Simulation summary

Q: What does r²SCANh give for gamma-CuI (F-43m)?
A: The ε_∞ is 5.17.
In the lab, it shows an electronic permittivity of 5.5 (optical dielectric constant).

Q: What does HSEsol give for RuO2 (P42/mnm) (remark: the highest polar mode's)?
A: The ν_TO(Γ) is 667 cm^-1.

Task: estimate the SCAN result for hcp Mg (P6₃/mmc).
Answer: single-crystal elastic constant C33 64.6 GPa, single-crystal elastic constant C44 21.0 GPa and single-crystal elastic constant C66 21.9 GPa
When it is measured, the C33 is 61.5 GPa (single crystal), the C44 is 16 GPa (hexagonal, single crystal) and the C66 is 16.9 GPa (hexagonal, single crystal, 298 K).

Task: estimate the r²SCAN+rVV10 result for BaAg₂SnS₄ (I222).
Answer: theoretical E_g 0.72 eV
As measured, it has a band gap of 1.88 eV (orthorhombic, single crystal).

Task: estimate the HSE result for cotunnite-type SrH₂ (Pnma).
Answer: unit-cell edge length a 6.356 angstrom and unit cell dimension c 7.282 angstrom
Experimentally, it has a = 6.382, b = 3.874, c = 7.322 Å (powder X-ray diffraction, on the paper's own axes).

Task: estimate the r²SCAN+D4 result for Na2ZnSn2S6 (Fdd2).
Answer: atomic volume 25.4 Å3/atom
As measured, Na2ZnSn2S6 (Fdd2) has a volume of 25.28 Å³/atom (293 K, diffraction).

Q: What does HSE give for double perovskite La₂MgTiO₆?
A: The formation energy is -3.40 eV per atom.

Q: What does PBE0 give for Ba₅In₄Te₄S₇ (Imm2)?
A: The theoretical E_g (direct) is 2.73 eV.
In the lab, it shows a band gap of 2.13 eV (optical absorption edge).